Formula & Space group & Case & Functional & Remark & Result & measured \\
\hline
rhombohedral beta-copper(I) thiocyanate & - & - & r2SCAN & - & volume 17.0 Å³ per atom & CuSCN (Pbca): volume = 16.53 Å³/atom (diffraction) \\
orthorhombic Sc4NiTe & Pnma & - & r2SCAN+rVV10 & - & net moment 0.00 μB per atom & - \\
Hg3ZnSe4 & I-42m & - & r2SCAN+rVV10 & - & bulk modulus 55 GPa & - \\
cubic Y12Ni6Pb & Im-3 & - & r2SCAN+rVV10 & - & bulk modulus 62 GPa & - \\
cubic NaZr63 & Im-3m & - & MS2 & - & energy of formation 0.12 eV per atom & - \\
orthorhombic Pu2Cu7 & Cmcm & - & r2SCAN & - & density 11.28 g/cm³; energy above competing phases 11 meV/atom; cohesive energy 3.82 eV/atom; states at Fermi level 0.75 per eV per atom & - \\
SrCaGe & Pnma & face: (1 0 0) & a search for surface states (r2SCAN) & - & calculated gap at the face 0.61 eV & - \\
trigonal YMg2Rh3 & P-3m1 & (11-20) facet, sites: 2 & the study of adsorption in the RPA (on RPBE's orbitals and structures) & - & energy of CO on one atom less that at its best other site, in the RPA -0.13 eV & - \\
orthorhombic CoRu & Pmma & Ti in dilute solid solution & r2SCAN & - & heat of solution of Ti -1.37 eV; heat of solution of Ti at saturation 0.31 eV; change of volume by one atom of Ti 1.3 Å³ & - \\
Ni2HTeO6 & P1 & - & r2SCAN & - & bulk modulus 114 GPa & - \\
orthorhombic NbV3C2 & Imma & (031) facet & r2SCAN+rVV10 & - & surface energy 3.13 J/m² & - \\
Cu3CrTe4 & P-43m & - & r2SCAN & - & largest atomic moment 2.75 μB; magnetisation 0.00 T; size of the spin polarisation at Fermi level 0.00 %; lead of parallel spins over the best other order -67 meV per magnetic atom & - \\
hexagonal BaPtZn & P63/mmc & - & r2SCAN & - & energy of formation -0.74 eV per atom & - \\
corundum-type Mg4Ta2O9 & P-3c1 & (10-10) facet & r2SCAN & - & surface energy 1.36 J/m² & - \\
rhombohedral CaBi2Se4 & R-3m & (0001) facet & RPBE & - & adsorption energy of O by RPBE 2.34 eV; adsorption energy of S by RPBE 1.31 eV; adsorption energy of O less that of S by RPBE 1.028 eV & - \\
pyrite-type GeN2 & - & - & r2SCAN+rVV10 & - & volume 8.5 Å³ per atom & - \\
rock-salt BaO & Fm-3m & - & r2SCAN+rVV10 & - & net moment 0.00 μB per atom & - \\
Ag7Al3 & Pmmn & - & r2SCAN & - & calculated band gap 0.00 eV & - \\
tetragonal ordered InSb0.5P0.5 & P-4m2 & - & the study of doping limits (r2SCAN, against HSE06's band edges) & - & p-type doping limit above the valence-band top -0.66 eV; n-type doping limit below the conduction-band bottom -0.99 eV & - \\
monoclinic Cs8Hg7MnH8F48 & Cm & (021) facet & r2SCAN & perhaps lowered by a distortion & surface energy 0.23 J/m² & - \\
tetragonal ZnAl2GeN4 & I-42m & wavelength: 589 & HSE06 with independent particles, at long wavelengths & - & long-wave refractive index by independent particles on HSE06's bands 2.09; long-wave birefringence by independent particles on HSE06's bands 0.009 & - \\
monoclinic SnTeS & P21/c & - & r2SCAN+rVV10 & - & volume 32.6 Å³ per atom & - \\
orthorhombic GdNi2Ga & Pmma & - & r2SCAN & the magnetic order is undecided & net moment 0.00 μB per atom & - \\
Ba6Sc2Al4O15 & Cc & - & DD-RSH-CAM with spin-orbit coupling & - & calculated excess of the least direct gap over the band gap by DD-RSH-CAM 0.00 eV & - \\
orthorhombic Ba2Sc2O5 & Pbam & - & r2SCAN+rVV10, from the elastic constants & - & longitudinal sound speed of a polycrystal 5.90 km/s; shear sound speed of a polycrystal 3.22 km/s; Debye temperature from the elastic constants 428 K & - \\
Sc6GaS4 & Cmcm & - & PBEsol & - & density 3.88 g/cm³; states at Fermi level 0.57 per eV per atom & - \\
monoclinic CuGeSiP3 & Cm & (20-1) facet & LDA & - & surface energy 0.93 J/m² & - \\
B2 ScIr & Pm-3m & (110) surface & r2SCAN+rVV10 & - & surface energy 2.38 J/m² & - \\
Ba5Si2N6 & P212121 & - & r2SCAN & - & energy of formation -1.09 eV per atom & - \\
LaMnSb2 & P4/nmm & - & r2SCAN+rVV10 & - & shear modulus 42 GPa; Young's modulus 103 GPa & - \\
tetragonal DyCu4Al8 & I4/mmm & - & revTPSS & - & energy of formation -0.32 eV per atom & - \\
MgTe & F-43m & (110) surface & band alignment in G0W0 (on r2SCAN's bands) & - & ionisation energy by G0W0 7.25 eV; electron affinity by G0W0 3.08 eV & - \\